Calculated properties

Formula	Symmetry	Case	Method	V/N [Å³/atom]	measured
Ge2LaRu2	I4/mmm, #139	-	DFT (PBEsol)	18.3	-
In4AlN5	C2/m	-2% biaxial strain in the (001) plane	DFT (PBEsol)	11.5	-
O6Pb2SnTi	Pmm2, #25	-1.5% biaxial strain in the (001) plane	DFT (LDA)	12.8	-
RbAlF4 (rubidium tetrafluoroaluminate)	Pmmn, #59	-	DFT (r2SCAN)	13.6	volume = 13.51 Å³/atom (diffraction)
ZrWGe4	P2	+0.5% biaxial strain in the (001) plane	PET-MAD-S 1.6 (machine-learned potential)	16.5	-
Al3B5N8	Pmm2, #25	at 1.5 GPa	rev-vdW-DF2	9.9	-
Al2CoCu2	Imm2, #44	-	DFT (PBEsol)	12.3	-
LaMg2Ni9	R-3m, #166	-1% biaxial strain in the (0001) plane	DFT (PBEsol)	13.0	-
NaMnF5	C2/c	-	PBE+U	14.3	-
TaVO5	P21/m	-1.2% biaxial strain in the (001) plane	DFT (PBEsol)	12.7	unstrained TaVO5 (Pnma): volume = 16.19 Å³/atom (diffraction)
Al3Te4	Fd-3m, #227	-	DFT (r2SCAN)	28.1	-
CuHg2Zr	F-43m, #216	+1% biaxial strain in the (001) plane	PET-MAD-S 1.6 (machine-learned potential)	18.7	unstrained CuHg2Zr (F-43m): volume = 21.07 Å³/atom (diffraction)
delafossite CuO2Sc	R-3m, #166	+2.4% uniaxial strain along [0001]	PET-OMAD-S (machine-learned potential)	12.6	unstrained CuO2Sc (R-3m): volume = 12.75 Å³/atom (diffraction)
NbO8Ta2Ti	Cmmm, #65	-	DFT (r2SCAN)	11.5	-
Al2AsP	R-3m, #166	+1% biaxial strain in the (0001) plane	revPBE	17.9	-
wurtzite gallium monoarsenide	-	-	CHGNet 0.3.0 (machine-learned potential)	24.1	GaAs (F-43m): volume = 22.59 Å³/atom (diffraction)
CoNi2PtSi4	Pm, #6	+2% biaxial strain in the (001) plane	SevenNet-l3i5 (machine-learned potential)	13.0	-
GeSc2Se4	I-4m2, #119	-	DFT (PBE)	23.7	-
Ca2AuN	Fm-3m	at 2.5 GPa	DFT (PBEsol)	17.9	Ca2AuN (Cmcm) at ambient pressure: volume = 19.89 Å³/atom (diffraction)
HfS8Zr3	P1, #1	-	DFT (PBE)	20.8	-
AlCuOSe	R3m, #160	-	PBE+D3(BJ)	14.7	-
Ba2F2GaO4Sc	I4/mmm, #139	-	CHGNet 0.3.0 (machine-learned potential)	14.2	-
Ge2Si	I4/mmm, #139	-	DFT (PBE)	18.7	-
Cs2AgSbI6	P4/mmm	-	PET-OMat-S (machine-learned potential)	45.4	-